First-principles data

| Compound | Symmetry | System | Theory | Remark | Result | observed |
|---|---|---|---|---|---|---|
| HfZrO4 | Cmmm | +2% uniaxial strain along [001] | DFT-PBE | - | cell volume per atom 13.0 Å³/atom | - |
| ScGe2InTe5 | P3m1 | - | DFT-r2SCAN | doubtful: it includes the strain energy of another functional's geometry | formation enthalpy -0.49 eV per atom | - |
| scheelite-type AgTcO4 | - | ε_[001] = +2%, uniaxial | DFT-HSE06 | - | computed energy band gap 2.71 eV | - |
| YLiTi2O6 | Pmn21 | - | SevenNet-0 (machine-learned potential) | - | Hill shear modulus 57.07 GPa; VRH-averaged elastic modulus E 148.9 GPa; ν_VRH 0.304; v_L (polycrystal) 6.876 km s⁻¹; transverse sound velocity v_t of the polycrystalline aggregate 3.647 km s⁻¹; Debye temperature from elastic wave velocities 543.5 K | - |
| MgBi2TiO6 | No. 148 | under biaxial strain of +1.5% in the (0001) plane, other dimensions fixed | DFT-HSE06 | - | computed minimum direct band gap 3.761 eV | - |
| anatase TiO2 | - | - | Buckingham (force field) | - | cell volume per atom 11.3 Å³/atom | volume = 12.01 Å³/atom (diffraction) |
| rhombohedral BaTiO3 | No. 160 | - | GW (G0W0 from LDA) | - | computed energy band gap 3.85 eV | BaTiO3 (P4mm): band gap = 3.2 eV (undoped) |
| SiGe | Ama2 | +1.6% uniaxial strain along [100], other dimensions held | PET-MAD-S 1.6 (machine-learned potential) | - | strain energy E_s 2.452 meV/atom; uniaxial stress (tension positive) 2.261 GPa | - |